First-principles data

## CuF6Ge [P-1]
HSE06 results
largest on-site spin moment: 0.856 Bohr magnetons

## AuCl6Ti [P-1], on the lattice of ZrAuCl6
r2SCAN+D3(BJ) results
largest on-site spin moment: 0.403 Bohr magnetons

## MnAl2Te4 [I-42m], +2.25% shear strain between [001] and [110]
HISS results
largest on-site spin moment: 4.671 Bohr magnetons
strain energy: 0.940 meV/atom
shear stress component: 0.420 GPa

## Co3PtN [Pm-3m], +2% biaxial strain in the (001) plane
HSE12 results
largest on-site spin moment: 2.134 Bohr magnetons

## CdMnS2 [Pmm2]
HSE06 results
remark: not the ground state
largest on-site spin moment: 4.536 Bohr magnetons

## VTe2 [P-6m2], -1% biaxial strain in the (0001) plane
rVV10 results
largest on-site spin moment: 1.021 Bohr magnetons
strain energy: 1.817 meV/atom
mean in-plane stress (negative in compression): -1.099 GPa

## CoCsO2 [P4/nmm]
rev-vdW-DF2+U results
remark: not the ground state; doubtful: it relaxed to a cell whose proportions differ from the given one's by over 8%
largest on-site spin moment: 3.009 Bohr magnetons
expt.: CoCsO2 (Cmce): ordered moment 2.628 μB (for Co, 300 K, neutron powder diffraction)

## Br6FeIn [P-1]
r2SCAN+rVV10 results
remark: doubtful: the result may have an error that comes from the set-up or the analysis
largest on-site spin moment: 3.929 Bohr magnetons

## Cd2I6Mn [P-31m]
rVV10 results
largest on-site spin moment: 4.518 Bohr magnetons

## Br2CoF2K2 [C2/m], -1% biaxial strain in the (001) plane
PBEsol results
remark: doubtful: the cell isn't fully relaxed
largest on-site spin moment: 2.429 Bohr magnetons
strain energy: 1.101 meV/atom
mean in-plane stress (negative in compression): -0.304 GPa

## Cl3Pu [P6_3/m], +4.5% biaxial strain in the (0001) plane
HSE06 results
largest on-site spin moment: 4.770 Bohr magnetons

## GdAgO2 [R-3m]
r2SCAN results
largest on-site spin moment: 6.915 Bohr magnetons